First-principles data

| Formula | Symmetry | Theory | Remark | Mean atomic volume [Å³ per atom] | observed |
|---|---|---|---|---|---|
| triclinic ZrS₂I₂ | No. 2 | HSE06+D3 | - | 31.7 | - |
| rhombohedral La₂Pd | No. 166 | SOGGA | - | 29.0 | - |
| hexagonal Mn₆BSiGe | No. 174 | DFT-PBEsol | - | 10.7 | - |
| In3GaSe4 | Pm-3m | HISS | - | 23.9 | - |
| monoclinic AgSbTe | No. 12 | hybrid DFT (HSE06) | doubtful: it relaxed to a cell whose proportions differ from the given one's by over 8% | 29.8 | - |
| rhombohedral Sc₆IrO₁₂ | No. 148 | r2SCAN+D3(BJ) | - | 11.2 | - |
| monoclinic Ba₂SrWO₆ | No. 12 | r2SCAN+D3(BJ)-ATM | - | 15.7 | - |
| cubic Ta₆RhNi | No. 200 | HSE12 | - | 16.5 | - |
| hexagonal Ba₃Mg₃Cu₂Au | No. 174 | PET-OMAD-S (machine-learned potential) | - | 27.6 | - |
| tetragonal Pt₅Cu₄ | No. 139 | PET-OMAD-S (machine-learned potential) | - | 13.5 | - |
| tetragonal CaPd₄P₂ | No. 136 | DFT (r2SCAN) | - | 16.1 | - |
| monoclinic NaLiPdZnO₄ | No. 10 | HSEsol | - | 10.0 | - |
| tetragonal SrHfPt | No. 129 | DFT (r2SCAN) | - | 27.1 | - |
| monoclinic InCuHfSe₃ | No. 11 | DFT-PBEsol | - | 23.1 | - |
| monoclinic MnCoPd₂Ni₆ | No. 5 | MACE-MPA-0 (machine-learned potential) | - | 12.2 | - |
| A15 Nb3Ga | Pm-3n | DFT (r2SCAN) | - | 17.2 | volume 17.21 Å³/atom (diffraction) |
| monoclinic Mg₃S₂Se | No. 8 | DFT (r2SCAN) | - | 23.7 | - |
| tetragonal Nb₅WGa₂ | No. 115 | SevenNet-l3i5 (machine-learned potential) | - | 17.2 | - |
| tetragonal IrPt₄Pd₃ | No. 139 | DFT-PBEsol | - | 14.7 | - |
| monoclinic Al₃GaTi₂O₁₀ | No. 8 | MACE-MPA-0 (machine-learned potential) | - | 10.7 | - |
| tetragonal VNi | No. 129 | PET-OMat-S (machine-learned potential) | - | 12.0 | - |
| Pt5Al | P-62m | PET-OMat-S (machine-learned potential) | - | 15.4 | - |
| tetragonal RbLiCdTe₂ | No. 119 | hybrid DFT (HSE06) | - | 32.9 | - |
| tetragonal Nb₆VPd | No. 139 | DFT-PBEsol | - | 16.7 | - |